Calculated properties

| compound | symmetry | case | method | remark | result | measured |
|---|---|---|---|---|---|---|
| Pb2WO5 | C2/m | - | r²SCAN | - | hole mass (harmonic mean over directions) 1.939 m_e | - |
| InGaSe2 | - | neutral missing selenium atom (next to 3 Ga) in a sheet, 48-atom supercell | PBE+D3(BJ) | - | theoretical widest gap near the Fermi level 1.281 eV; theoretical gap between filled and empty levels 1.281 eV | - |
| boron monophosphide | - | film, in (110) orientation,, approx. thickness 11 Å, As instead of the outermost P | vdW-DF-C09 | - | ionization energy 5.34 eV | - |
| gallium monosulfide | - | nanosheet | GGA-PBE | - | electron affinity 3.95 eV | - |
| Ru3Ga(0001) surface | P63/mmc | 6.5 Å thin film | LDA (VWN) | - | theoretical band gap 0.00 eV | - |
| Pt2Si3 | P63/mmc | palladium replacing platinum, sublattice concentration 1/12 | LDA | - | density of states within about 0.4 eV of the Fermi level 0.297 states/eV per atom | - |
| TaSi2 | P3112 | - | r²SCAN | - | density of states within about 0.4 eV of the Fermi level 0.283 states/eV per atom | - |
| Bi2AsSb3Se4Te5 | - | nanosheet | LDA | - | energy of mixing from Bi3Sb3Se4Te5 and As3Sb3Se4Te5 as such sheets 8.486 meV/atom | - |
| CaZn2Sb2 | P-3m1 | - | SevenNet-l3i5 (machine-learned potential) | - | volume 26.2 Å³ per atom | volume 25.50 Å³/atom (diffraction) |
| W3MoO12 | P4mm | neutral missing tungsten atom (site 3 of 3), 32-atom supercell | GGA-PBE | doubtful: the moment doesn't fit the electron count, so bands are partly filled on this k-mesh | net spin moment of the cell 5.778 μB; largest spin moment on one atom 1.206 μB | - |
| InGa2AsSb2 | P3m1 | phosphorus replacing arsenic, sublattice concentration 1/4 | GGA-PBEsol | - | lattice constant a 4.303 Å; lattice constant c 10.61 Å; mean distance from the doped site to its 4 nearest neighbours 2.523 Å; change in volume per atom -0.878 % | - |
| In4TeSe2S | Pm | - | PBE+D3(BJ) | - | theoretical band gap 0.36 eV | - |